DFT results

DFT (PBE) predicts that Mn2Nb3V3 (R3m) has a cell volume per atom of 14 Å³/atom. MACE-MPA-0 (machine-learned potential) gives Li2NaSb (Fm-3m) a cell volume per atom of 20 Å³/atom. DFT-LDA gives O6SnSr2Ta (P4/mmm) a cell volume per atom of 13 Å³/atom. Experiment gives PtTe (P63/mmc) a volume of 19.93 Å³/atom (diffraction). PET-OMat-S (machine-learned potential) gives PtTe (P63mc) a cell volume per atom of 27 Å³/atom. DFT (PBEsol) gives NbMoN2 (P-6) (-1% uniaxial strain along [11-20]) a cell volume per atom of 11 Å³/atom. PET-OMat-S (machine-learned potential) predicts that CoHfPt2Si4 (Pm) has a cell volume per atom of 15 Å³/atom. DFT-LDA predicts that S4TaZr (P-6m2) has a cell volume per atom of 19 Å³/atom. When LaZn2 (Imma) is measured, the volume is 23.00 Å³/atom (diffraction). DFT (PBEsol) gives LaZn2 (P6/mmm) a cell volume per atom of 21 Å³/atom. vdW-DF-cx predicts that Ga4Se3Te (P3m1) (+2.4% strain applied along the [11-20] axis) has a cell volume per atom of 27 Å³/atom. MACE-MPA-0 (machine-learned potential) gives AuCs6CuO2 (P-6m2) (+1% isotropic strain within the (0001) plane) a cell volume per atom of 40 Å³/atom. In the lab, HfN (Fm-3m) shows a volume of 11.53 Å³/atom (diffraction). r2SCAN+SOC predicts that rock-salt HfN has a cell volume per atom of 12 Å³/atom. MACE-MPA-0 (machine-learned potential) predicts that HfO6Sr2Ta (P4/mmm) has a cell volume per atom of 14 Å³/atom. Experiment gives unstrained SZn (F-43m) a volume of 19.84 Å³/atom (diffraction). Stillinger-Weber (force field) predicts that zinc-blende SZn (-1% strain applied along the [111] axis) has a cell volume per atom of 20 Å³/atom. Experiment gives BiSe (Fm-3m) a volume of 26.87 Å³/atom (diffraction). PBE+D3(BJ) gives nevskite (BiSe) a cell volume per atom of 29 Å³/atom. When TiPtSn (F-43m) is measured, the volume is 19.48 Å³/atom (diffraction). DFT-LDA predicts that half-Heusler TiPtSn (F-43m) has a cell volume per atom of 19 Å³/atom. Experimentally, SrBiS2F (P4/nmm) has a volume of 22.98 Å³/atom (300 K, diffraction). rev-vdW-DF2 predicts that SrBiS2F (P4/nmm) has a cell volume per atom of 23 Å³/atom. DFT (PBEsol) predicts that C3Si2Sn (I-4m2) (-2.4% isotropic strain within the (001) plane) has a cell volume per atom of 12 Å³/atom. PET-OMAD-S (machine-learned potential) predicts that CNbSSc (R3m) has a cell volume per atom of 14 Å³/atom. Experimentally, unstrained Cl6Cs2Sn (Fm-3m) has a volume of 30.78 Å³/atom (diffraction). DFT (PBEsol) gives vacancy-ordered double perovskite Cl6Cs2Sn (-3% isotropic strain within the (001) plane) a cell volume per atom of 30 Å³/atom. DFT (PBE) gives As2Ga3P (P3m1) a cell volume per atom of 23 Å³/atom. Experiment gives CoFe (Pm-3m) a volume of 11.66 Å³/atom (diffraction). MEAM (force field) gives CoFe (P-3m1) a cell volume per atom of 11 Å³/atom. When BRh3Y (Pm-3m) is measured, the volume is 14.44 Å³/atom (diffraction). DFT (PBEsol) gives perovskite-type BRh3Y (Pm-3m) a cell volume per atom of 14 Å³/atom. MACE-MPA-0+D3(BJ) (machine-learned potential) gives Mo4SSeTe6 (Pm) (-1% strain applied along the [010] axis) a cell volume per atom of 23 Å³/atom. SevenNet-l3i5 (machine-learned potential) predicts that AlGaIn2N4 (Cm) (+2% isotropic strain within the (001) plane) has a cell volume per atom of 14 Å³/atom.